DFT results

When In4N3Sb [#156] (at 2 GPa) is calculated with PBEsol, the electronic density of states near the Fermi level (within about 0.2 eV) is 0.245 states/eV per atom.
We ran PBE+U on BaNb5VO16 [Amm2] and found that its net magnetization is 0.00 μB/atom.
When SnNbS2Se2 [#156] is calculated with PBE (remark: doubtful: it includes the strain energy of another functional's geometry), the ΔEf is -0.42 eV atom⁻¹.
We ran PBEsol+SOC on a 2D slab of GST124 (remark: doubtful) and found that its work function is 4.53 eV.
When Cu2Ag5In3 [Pm] (at 6 GPa) is calculated with PBE, the mean atomic volume is 17.8 Å³ per atom.
When WSSe [#187] is calculated with HSE06, the theoretical Eg (direct) is 1.328 eV. When WSSe (alloy, P63/mmc) is measured, the optical gap is 1.77 eV (1 layer, micro-photoluminescence peak).
We ran MACE-MPA-0 (machine-learned potential) on TiGeO4 [#65] (at 5 GPa) and found that its polycrystalline shear modulus in the Voigt-Reuss-Hill approximation is 115.0 GPa and its VRH Young's modulus is 293.0 GPa.
We ran PBE on Sn6SSe5 [P2/m] and found that its density is 5.761 g/cm³, its avg. NN distance rNN is 2.996 angstrom, its a is 7.379 angstrom, its b is 4.264 angstrom, its lattice constant c is 10.44 angstrom and its lattice parameter β (conventional cell) is 90.01 degrees.
When cobalt(II) selenide [#194] (-3.6% uniaxial strain along [0001], other dimensions held) is calculated with PBEsol, the electronic density of states near the Fermi level (within about 0.2 eV) is 0.854 states/eV per atom, the ΔE vs. the undeformed cell is 15.67 meV per atom and the uniaxial normal stress (compression negative) is -10.68 GPa.
We ran PBEsol on Mn2SSe [#187] (-1% uniaxial strain along [1-100]) and found that its mean strain normal to the load axis is 0.047 %.
When GaBN2 [#115] is calculated with r2SCAN, the lowest zone-center optical phonon frequency (negative if imaginary) is 341.4 1/cm.
When Pb2SSe [#10] is calculated with PBEsol, the ΔEf is -0.55 eV atom⁻¹.
When Pb2ZrTiO6 [I4mm] is calculated with PBE (remark: doubtful), the average electron effective mass is 0.94 m_0.
When ScInN2 [#33] is calculated with PBEsol, the ΔEf is -0.89 eV atom⁻¹.
We ran PBEsol+D3(BJ) on a 2D slab of SnSiS2Se2 (+2.4% biaxial strain in its plane) (remark: doubtful) and found that its electron affinity χ is 5.58 eV.
We ran PW91 on magnesium tin nitride [#160] and found that its ΔEf is -0.40 eV atom⁻¹.
When Pb4CoRu3Cr4 [#44] is calculated with PBE, the a is 8.587 angstrom, the b is 8.627 angstrom and the lattice constant c is 12.28 angstrom.
When MoW3Se7Te [#8] (+3.38% shear strain between [001] and [010]) is calculated with PBE, the theoretical Eg (direct) is 1.154 eV.
When SnZrSr2O6 [#87] (+2.25% biaxial strain in the (001) plane, other dimensions held) is calculated with PBEsol, the average electron effective mass is 0.50 m_0.
When SnPb3S4 [#123] is calculated with SevenNet-0 (machine-learned potential), the bulk modulus is 50 GPa.
We ran PBE on PtCo10Fe3 [#156] and found that its electronic density of states near the Fermi level (within about 0.4 eV) is 1.147 states/eV per atom, its spin polarization P close to the Fermi level is -45.65 % and its highest spin moment of any atom is 2.397 μB.
When Sn2PbSe3 [#164] is calculated with HSE06, the theoretical Eg (direct) is 0.155 eV.
We ran LDA on AlGaAs2 [Pmn21] and found that its E − E(Cm ordering) is -0.226 meV per atom.
We ran PBEsol on GaIn2As3 [#44] and found that its polycrystalline shear modulus in the Voigt-Reuss-Hill approximation is 30.71 GPa, its VRH Young's modulus is 78.59 GPa, its VRH Poisson's ratio is 0.279, its Vickers hardness HV from an empirical formula is 4.638 GPa, its longitudinal sound velocity vl (polycrystalline) is 4.260 km/s and its aggregate shear-wave velocity VS is 2.357 km/s.